{"formula": "strontium metatantalate", "sg": "No. 162", "case": "+1.2% (10-10) biaxial strain", "xc": "MACE-MPA-0+D3(BJ) (machine-learned potential)", "volume [Å³ per atom]": 15, "experiment": "unstrained SrTa2O6 (Pnma): volume = 13.12 Å³/atom (diffraction)"}
{"formula": "Au₂ClF₃", "sg": "No. 2", "xc": "rVV10", "formation energy [eV per atom]": -0.8}